Calculated properties

| crystal | space group | case | method | volume [Å^3/atom] | experimental value |
|---|---|---|---|---|---|
| sphalerite-type CdTe | - | - | DFT (LDA) | 32.9 | volume = 34.01 Å³/atom (diffraction) |
| ScCu2PS2 | I4/mmm | -1% uniaxial strain along [100] | PET-OMAD-S (machine-learned potential) | 17.7 | - |
| Ta3VSe10 | Amm2, #38 | at 1 GPa | DFT-PBEsol | 30.1 | - |
| Ti2MoN3 | P-3m1, #164 | at 1.5 GPa | SevenNet-0 (machine-learned potential) | 9.7 | - |
| hcp Mg | P6_3/mmc, #194 | at 1.5 GPa | DFT (r2SCAN) | 21.7 | Mg (P63/mmc) at ambient pressure: volume = 23.79 Å³/atom (diffraction) |
| HfSiO4 | Cmmm, #65 | (100) in-plane biaxial strain of +1.2% | PET-MAD-S 1.6 (machine-learned potential) | 10.3 | unstrained HfSiO4 (I41/amd): volume = 10.73 Å³/atom (diffraction) |
| Fe5Pd4Pt | P4/mmm | - | EAM (force field) | 13.2 | - |
| Co2Cu | I4/mcm, #140 | - | EAM (force field) | 12.1 | - |